formula  symmetry  system  functional  remark  result  experiment
alpha-cristobalite SiO2  P41212, #92  -  PET-OMAD-S (machine-learned potential)  -  elastic constant C44 67.72 GPa; Poisson's ratio (Hill average) -0.274; longitudinal speed of sound in a polycrystal 5.250 km/s; transverse speed of sound in a polycrystal 4.092 km/s; elastic Debye temperature 528.6 K  C44 67.2 GPa (Brillouin scattering), Poisson's ratio -0.164 (single crystal, Brillouin scattering), Debye temperature 475 K (α-cristobalite, calorimetric, low-temperature limit, approximate); SiO2 (amorphous): transverse speed of sound 3700 m/s; SiO2 (amorphous, fused quartz): longitudinal speed of sound 5968 m/s
ordered Sr0.5Ca1.5Ag3Ga  R3m, #160  -  r2SCAN+SOC  -  formation energy -0.30 eV/atom  -
Ti3Nb3Si4  Amm2, #38  -  r2SCAN  -  theoretical band gap 0.00 eV  -
CuIn3N2S2  P-4m2, #115  -  mTASK  -  theoretical band gap 0.00 eV  -
YCO  C2/m  -  TASK  -  theoretical band gap 4.08 eV  -
BaLa2Cu  P4mm, #99  constrained to the BaLa2Ag lattice  PBEsol  -  resistivity at 300 K 103.4 μΩ cm  -
HfZrSnN  P-6m2  -  PBEsol  -  resistivity at 300 K 16.1 μΩ cm  -
V5Ge  Cmmm, #65  -  PBEsol  without LO-TO splitting  highest zone-center phonon 328 cm-1  -